Simulation summary

r2SCAN+rVV10 predicts that Ru3Ir (P63/mmc, #194) has a ΔHf of -0.1 eV per atom.
PET-OMAD-S (machine-learned potential) gives MgAs2 (Cmce, #64) a ΔHf of -0.3 eV per atom.
HSE predicts that the (111) surface of VPd3 (Pm-3m) (4.4 Å film) has a N(E) within ~0.2 eV of EF of 0.327 states/eV per atom, a spin polarization around the Fermi energy of 67.77 % and a largest local spin magnetic moment μ_spin of 2.047 Bohr magnetons.
MACE-MPA-0 (machine-learned potential) gives a neutral Se vacancy (V_Se) (next to 5 Pb and 1 Sn) in Pb3SnSe4 (I4/mmm, #139) (32-atom host supercell, chemical potentials taken from the elemental phases) a defect formation energy of 1.9 eV.
HSE predicts that a Zr atom occupying a Ta lattice site (Zr_Ta) in rhombohedral double perovskite Ba2BiTaO6 (1/4 substitution) has a calculated largest Eg near the Fermi energy of 3.120 eV and a calculated energy of the lowest unoccupied state relative to the highest occupied state of 0.000 eV. In the lab, Ba2BiTaO6 (R-3) shows a band gap of 3.2 eV (film, 40 nm, optical absorption).
HSE predicts that the neutral Te self-interstitial (Te_i) in CdHg2SeTe2 (Imm2, #44) (30-atom host supercell, chemical potentials taken from the elemental phases) (remark: doubtful: it includes the strain energy of another functional's geometry) has a defect formation energy of 1.2 eV.
HSE gives Ag8Sn (I4/mmm, #139) (remark: doubtful) a N(E) within ~0.4 eV of EF of 0.221 states/eV per atom.
DD-PBE0 gives alpha-Zn3V2O8 a calculated largest Eg near the Fermi energy of 4.752 eV and a calculated energy of the lowest unoccupied state relative to the highest occupied state of 4.752 eV. Experiment gives Zn3V2O8 (Cmce) a band gap of 2.96 eV (powder, UV-vis absorption edge with integrating sphere).
SevenNet-0 (machine-learned potential) predicts that a neutral Ag vacancy (V_Ag) in Sc2Zr2Ag (I4/mmm, #139) (25-atom host supercell, chemical potentials taken from the elemental phases) has a defect formation energy of 1.3 eV.
GGA-PBEsol gives the (10-10) CrRhAs surface (P-62m, #189) (film thickness 22.1 Å) (remark: not the ground state) a magnetization M of 1.1 μ_B/atom.
r²SCAN predicts that the (100) AgGa2AsSe2 surface (I-4m2, #119) (film thickness 6.0 Å) (remark: doubtful) has a workfunction of 4.7 eV.
HSE predicts that the (110) NaCaP surface (F-43m, #216) (film thickness 19.0 Å) has an ionization energy of 4.2 eV.
DFT-LDA gives the (100) Ag4Zn5 surface (I4/mmm, #139) (film thickness 4.1 Å) a N(E) within ~0.2 eV of EF of 0.413 states/eV per atom.
vdW-DF3-opt2 predicts that CaPd6As4 (P-6m2, #187) has a N(E) within ~0.4 eV of EF of 0.550 states/eV per atom.
WC predicts that ScPd14Zn (P4/mmm, #123) (remark: doubtful: it includes the strain energy of another functional's geometry) has a ΔHf of -0.3 eV per atom.
HSE gives the (100) YCoGe2 surface (Cmcm, #63) (film thickness 10.2 Å) a N(E) within ~0.2 eV of EF of 0.483 states/eV per atom.